Relaxed structures from a DFT study of K on Nb's site in LiNbO3 (R3c)

They can include metastable forms and reference structures, such as a clean host or a free molecule. Learned potentials proposed many of the starting structures, and made any amorphous part.

A periodic cell (KLi16Nb15O48, charge -2), relaxed in DD-RSH-CAM:
80
Lattice="-5.1376 -8.8986 0 -10.2753 0 0 -5.1376 -2.9662 -9.2559" pbc="T T T"
Li -15.398 -11.845 -9.229
Li -5.204 -3.023 -9.001
Nb -18.013 -10.488 -8.579
Nb -12.886 -10.346 -8.585
Nb -15.354 -6.001 -8.616
Nb -10.265 -5.94 -8.516
O -14.684 -4.542 -7.862
O -6.859 -2.83 -7.907
O -9.291 -10.456 -7.761
O -6.773 -6.242 -7.783
O -14.495 -10.601 -7.668
O -17.255 -8.909 -7.673
O -12.228 -8.836 -7.663
O -14.386 -7.291 -7.695
O -11.897 -6.133 -7.669
O -9.613 -4.409 -7.665
O -9.26 -7.209 -7.621
O -11.82 -2.805 -7.64
Li -7.649 -4.483 -7.278
Li -15.283 -8.948 -6.965
Li -10.363 -9.055 -6.903
Li -12.952 -4.355 -6.917
Nb -7.576 -7.62 -6.427
Nb -12.822 -7.369 -6.222
Nb -10.227 -3.005 -6.197
K -5.318 -3.179 -5.979
O -6.834 -5.022 -5.485
O -8.67 -8.62 -5.367
O -16.314 -7.699 -5.384
O -13.536 -5.879 -5.379
O -8.021 -5.816 -5.406
O -15.984 -10.367 -5.322
O -11.056 -9.921 -5.257
O -13.837 -8.684 -5.334
O -11.244 -7.436 -5.314
O -11.086 -4.335 -5.302
O -13.336 -3.199 -5.279
O -8.589 -3.121 -5.299
Li -12.852 -10.278 -4.697
Li -15.41 -6.09 -4.594
Li -12.822 -1.488 -4.632
Li -10.428 -5.936 -4.457
Nb -12.887 -4.334 -3.963
Nb -15.397 -8.915 -3.925
Nb -10.336 -8.93 -3.948
Nb -7.754 -4.36 -3.792
O -6.752 -9.128 -3.066
O -14.828 -7.349 -3.064
O -9.637 -7.252 -3.114
O -9.381 -4.598 -3.055
O -4.273 -4.627 -3.109
O -6.975 -2.856 -3.057
O -4.124 -1.299 -3.079
O -11.82 -5.752 -3.042
O -9.233 -1.275 -3.036
O -11.899 -9.033 -2.891
O -6.756 -5.67 -2.94
O -12.208 -2.946 -2.906
Li -12.844 -7.322 -2.394
Li -7.785 -7.361 -2.345
Li -10.326 -2.988 -2.267
Li -5.072 -2.941 -2.277
Nb -10.335 -6.01 -1.679
Nb -5.12 -5.912 -1.601
Nb -7.676 -1.452 -1.598
Nb -2.57 -1.447 -1.613
O -8.39 -8.818 -0.821
O -8.665 -6.151 -0.776
O -13.744 -6.12 -0.784
O -10.873 -4.42 -0.81
O -8.68 -2.829 -0.835
O -13.496 -8.879 -0.68
O -11.282 -7.269 -0.733
O -6.132 -7.17 -0.746
O -5.715 -4.381 -0.699
O -3.603 -2.738 -0.719
O -11.246 -1.694 -0.736
O -6.094 -1.693 -0.681
Li -12.766 -4.38 -0.215
Li -7.702 -4.505 -0.016

A periodic cell (KLi16Nb15O48, charge -3, net moment 1 μB), relaxed in DD-RSH-CAM:
80
Lattice="-5.1376 -8.8986 0 -10.2753 0 0 -5.1376 -2.9662 -9.2559" pbc="T T T"
Li -5.138 -2.93 -9.008
Nb -12.907 -10.373 -8.596
Nb -17.926 -10.348 -8.592
Nb -15.401 -5.947 -8.544
Nb -10.277 -5.927 -8.541
O -9.282 -10.431 -7.901
O -6.867 -2.82 -7.878
O -14.662 -4.513 -7.829
O -14.514 -10.579 -7.691
O -17.312 -8.843 -7.683
O -12.258 -8.811 -7.735
O -14.421 -7.27 -7.656
O -9.276 -7.252 -7.687
O -6.78 -6.176 -7.656
O -11.886 -6.148 -7.66
O -9.625 -4.419 -7.688
O -11.798 -2.786 -7.68
Li -10.294 -8.971 -7.062
Li -15.436 -8.923 -6.976
Li -7.567 -4.413 -6.947
Li -12.918 -4.336 -6.927
Nb -12.861 -7.419 -6.258
Nb -7.756 -7.419 -6.227
Nb -10.26 -3.01 -6.23
K -5.152 -2.883 -6.073
O -11.243 -9.784 -5.423
O -8.718 -8.788 -5.381
O -13.889 -8.692 -5.357
O -13.47 -5.921 -5.375
O -8.609 -3.159 -5.383
O -15.999 -10.367 -5.335
O -16.4 -7.679 -5.323
O -11.253 -7.595 -5.315
O -8.493 -6.038 -5.313
O -6.397 -4.69 -5.278
O -11.086 -4.355 -5.334
O -13.281 -3.226 -5.269
Li -17.922 -10.383 -4.696
Li -15.411 -5.968 -4.663
Li -12.962 -10.351 -4.635
Li -10.276 -5.915 -4.539
Nb -7.604 -4.474 -3.967
Nb -12.853 -4.367 -3.952
Nb -15.429 -8.896 -3.938
Nb -10.253 -8.875 -3.872
O -6.768 -9.157 -3.054
O -14.808 -7.378 -3.066
O -9.591 -7.377 -3.062
O -11.77 -5.79 -3.088
O -9.359 -4.7 -3.059
O -4.219 -4.651 -3.091
O -7.026 -2.9 -3.105
O -4.164 -1.374 -3.122
O -9.241 -1.282 -3.065
O -11.852 -9.082 -2.937
O -6.74 -5.758 -2.899
O -12.162 -2.968 -2.894
Li -10.214 -3.019 -2.35
Li -12.775 -7.351 -2.336
Li -7.733 -7.376 -2.275
Li -5.138 -2.99 -2.301
Nb -10.296 -5.855 -1.702
Nb -5.127 -5.935 -1.614
Nb -7.704 -1.493 -1.617
Nb -2.538 -1.501 -1.599
O -8.381 -8.847 -0.841
O -11.27 -7.218 -0.793
O -8.662 -6.16 -0.79
O -13.724 -6.118 -0.828
O -8.707 -2.836 -0.808
O -13.433 -8.902 -0.74
O -6.114 -7.208 -0.734
O -10.908 -4.394 -0.746
O -5.721 -4.402 -0.724
O -3.584 -2.766 -0.721
O -11.243 -1.683 -0.687
O -6.081 -1.741 -0.717
Li -7.699 -4.521 -0.072
Li -10.308 -8.859 -0.039
Li -12.817 -4.435 -0.003

A periodic cell (KLi16Nb15O48, charge -4), relaxed in DD-RSH-CAM:
80
Lattice="-5.1376 -8.8986 0 -10.2753 0 0 -5.1376 -2.9662 -9.2559" pbc="T T T"
Li -5.139 -2.967 -9.036
Nb -12.896 -10.36 -8.579
Nb -17.939 -10.345 -8.581
Nb -15.399 -5.987 -8.58
Nb -10.273 -5.931 -8.54
O -9.29 -10.419 -7.883
O -14.649 -4.544 -7.882
O -6.885 -2.837 -7.884
O -14.512 -10.572 -7.684
O -17.311 -8.842 -7.684
O -12.235 -8.831 -7.674
O -14.417 -7.283 -7.678
O -9.286 -7.246 -7.68
O -6.784 -6.184 -7.676
O -11.906 -6.136 -7.681
O -9.63 -4.419 -7.68
O -11.804 -2.783 -7.671
Li -15.413 -8.902 -6.985
Li -10.319 -9.024 -6.939
Li -12.922 -4.35 -6.937
Li -7.581 -4.432 -6.944
Nb -12.817 -7.38 -6.223
Nb -7.749 -7.408 -6.226
Nb -10.259 -3.006 -6.224
K -5.138 -2.966 -6.132
O -8.701 -8.765 -5.381
O -13.516 -5.878 -5.383
O -8.609 -3.154 -5.376
O -15.991 -10.355 -5.335
O -11.143 -9.893 -5.265
O -13.861 -8.672 -5.333
O -16.388 -7.669 -5.329
O -11.248 -7.429 -5.32
O -8.491 -6.022 -5.33
O -6.407 -4.706 -5.26
O -11.087 -4.344 -5.327
O -13.271 -3.197 -5.261
Li -17.941 -10.357 -4.674
Li -12.878 -10.353 -4.665
Li -15.408 -5.977 -4.674
Li -10.272 -5.932 -4.54
Nb -7.612 -4.467 -3.95
Nb -10.338 -8.969 -3.95
Nb -15.412 -8.897 -3.941
Nb -12.872 -4.355 -3.947
O -6.762 -9.146 -3.06
O -14.812 -7.369 -3.059
O -9.651 -7.35 -3.072
O -11.812 -5.765 -3.069
O -9.361 -4.693 -3.073
O -4.24 -4.634 -3.079
O -7.029 -2.909 -3.075
O -4.144 -1.358 -3.078
O -9.255 -1.284 -3.054
O -11.899 -9.067 -2.891
O -6.756 -5.768 -2.883
O -12.173 -2.965 -2.886
Li -7.798 -7.406 -2.32
Li -12.792 -7.345 -2.322
Li -10.234 -3.049 -2.322
Li -5.136 -2.968 -2.318
Nb -10.278 -5.932 -1.749
Nb -5.145 -5.935 -1.611
Nb -7.706 -1.475 -1.61
Nb -2.563 -1.485 -1.609
O -8.387 -8.839 -0.827
O -11.288 -7.223 -0.779
O -8.656 -6.168 -0.775
O -13.738 -6.116 -0.823
O -10.881 -4.414 -0.777
O -8.705 -2.845 -0.827
O -13.465 -8.903 -0.711
O -6.108 -7.211 -0.713
O -5.735 -4.404 -0.713
O -3.594 -2.765 -0.713
O -11.255 -1.685 -0.707
O -6.088 -1.728 -0.706
Li -7.72 -4.499 -0.054
Li -10.308 -8.857 -0.046
Li -12.79 -4.439 -0.044

A periodic cell (KLi16Nb15O48, charge +4), relaxed in r2SCAN with forces of up to 0.68 eV/Å left:
80
Lattice="-5.1376 -8.8986 0 -10.2753 0 0 -5.1376 -2.9662 -9.2559" pbc="T T T"
Li -10.193 -3.048 -9.166
Li -5.239 -3.006 -9.062
Nb -17.828 -10.481 -8.653
Nb -15.307 -5.84 -8.7
Nb -12.856 -10.436 -8.525
Nb -10.249 -5.96 -8.496
O -6.816 -6.112 -7.842
O -17.195 -8.862 -7.693
O -12.289 -8.784 -7.741
O -14.563 -7.359 -7.668
O -14.62 -4.481 -7.745
O -6.744 -2.842 -7.732
O -14.549 -10.649 -7.635
O -11.913 -6.179 -7.595
O -9.592 -4.41 -7.617
O -11.89 -2.88 -7.593
O -9.251 -7.263 -7.543
O -9.223 -10.244 -7.386
Li -7.678 -4.389 -7.168
Li -10.441 -8.766 -7.126
Li -12.771 -4.536 -7.017
Li -15.391 -9.074 -6.879
Nb -7.415 -7.396 -6.562
Nb -13.113 -7.409 -6.407
Nb -10.229 -2.993 -6.181
O -8.591 -10.203 -6.05
K -5.249 -3.124 -5.697
O -8.655 -8.902 -5.474
O -6.911 -5.089 -5.464
O -11.24 -9.515 -5.416
O -11.277 -8.015 -5.433
O -13.552 -5.802 -5.417
O -8.199 -5.848 -5.355
O -16.04 -10.356 -5.302
O -13.892 -8.749 -5.332
O -16.3 -7.666 -5.337
O -11.371 -4.327 -5.335
O -8.608 -3.148 -5.234
Li -12.965 -10.31 -4.602
Li -5.172 -6.056 -4.502
Li -10.178 -5.847 -4.536
Li -12.607 -1.503 -4.415
Nb -15.403 -8.917 -3.874
Nb -12.772 -4.656 -3.854
Nb -10.265 -8.91 -3.73
Nb -7.754 -4.372 -3.718
O -9.508 -7.284 -3.189
O -4.287 -4.632 -3.189
O -9.498 -4.621 -3.056
O -12.234 -2.983 -3.11
O -6.904 -2.821 -3.071
O -4.137 -1.477 -3.112
O -6.826 -9.128 -3.046
O -14.757 -7.334 -3.033
O -11.862 -6.013 -3.008
O -9.216 -1.344 -3.001
O -6.766 -5.752 -2.899
O -11.896 -9.004 -2.82
Li -10.343 -2.943 -2.403
Li -12.944 -7.451 -2.287
Li -7.681 -7.431 -2.31
Li -5.074 -3.054 -2.234
Nb -5.13 -5.969 -1.56
Nb -10.222 -5.94 -1.578
Nb -7.679 -1.478 -1.552
Nb -2.585 -1.508 -1.608
O -8.413 -8.864 -0.78
O -8.575 -6.13 -0.773
O -10.977 -4.451 -0.796
O -8.633 -2.961 -0.785
O -11.14 -1.685 -0.788
O -11.194 -7.374 -0.662
O -6.088 -7.301 -0.666
O -13.707 -6.152 -0.712
O -5.741 -4.386 -0.695
O -3.563 -2.85 -0.708
O -13.579 -8.869 -0.599
O -6.054 -1.674 -0.633
Li -12.825 -4.458 -0.195
Li -7.601 -4.554 -0.068

A periodic cell (KLi16Nb15O48, charge +2), relaxed in r2SCAN with forces of up to 0.20 eV/Å left:
80
Lattice="-5.1376 -8.8986 0 -10.2753 0 0 -5.1376 -2.9662 -9.2559" pbc="T T T"
Li -5.139 -2.968 -8.916
Nb -18.025 -10.446 -8.595
Nb -12.764 -10.38 -8.595
Nb -15.443 -5.866 -8.595
Nb -10.271 -5.927 -8.474
O -14.541 -10.485 -7.692
O -9.333 -10.446 -7.715
O -17.22 -8.856 -7.694
O -12.201 -8.792 -7.742
O -14.478 -7.352 -7.686
O -6.831 -6.172 -7.74
O -14.657 -4.488 -7.719
O -6.832 -2.855 -7.72
O -11.787 -2.829 -7.739
O -11.931 -6.12 -7.555
O -9.292 -7.275 -7.545
O -9.603 -4.409 -7.544
Li -10.316 -8.925 -7.109
Li -7.654 -4.469 -7.118
Li -12.844 -4.4 -7.116
Li -15.413 -8.9 -6.951
Nb -7.605 -7.629 -6.365
Nb -13.08 -7.394 -6.358
Nb -10.139 -2.766 -6.359
K -5.135 -2.965 -5.76
O -11.196 -9.469 -5.429
O -11.26 -7.981 -5.413
O -8.007 -5.754 -5.418
O -6.749 -4.958 -5.436
O -11.559 -4.064 -5.422
O -12.876 -3.37 -5.431
O -16.085 -10.285 -5.349
O -13.88 -8.787 -5.348
O -8.644 -8.749 -5.28
O -16.284 -7.631 -5.339
O -13.538 -5.935 -5.284
O -8.647 -3.104 -5.279
Li -12.915 -10.258 -4.545
Li -5.212 -6.054 -4.547
Li -12.7 -1.483 -4.546
Li -10.276 -5.934 -4.382
Nb -15.409 -8.895 -3.887
Nb -10.17 -8.902 -3.741
Nb -12.894 -4.535 -3.741
Nb -7.755 -4.359 -3.745
O -9.502 -7.256 -3.125
O -11.806 -5.939 -3.124
O -9.511 -4.603 -3.125
O -4.394 -4.584 -3.111
O -6.91 -2.801 -3.105
O -4.108 -1.518 -3.111
O -6.826 -9.147 -3.046
O -14.774 -7.317 -3.041
O -9.225 -1.342 -3.04
O -11.843 -9.038 -2.887
O -6.8 -5.738 -2.889
O -12.178 -3.026 -2.883
Li -12.831 -7.433 -2.296
Li -7.695 -7.394 -2.302
Li -10.294 -2.967 -2.298
Li -5.135 -2.97 -2.155
Nb -10.275 -5.933 -1.559
Nb -5.132 -5.928 -1.568
Nb -7.707 -1.488 -1.571
Nb -2.572 -1.475 -1.566
O -8.468 -8.83 -0.792
O -11.251 -7.315 -0.771
O -13.689 -6.054 -0.79
O -8.588 -6.087 -0.772
O -10.981 -4.393 -0.774
O -8.675 -2.915 -0.794
O -13.559 -8.846 -0.716
O -6.109 -7.322 -0.722
O -5.779 -4.393 -0.657
O -3.583 -2.813 -0.659
O -11.16 -1.626 -0.712
O -6.054 -1.696 -0.649
Li -10.332 -8.886 -0.033
Li -7.683 -4.5 -0.036
Li -12.806 -4.407 -0.04
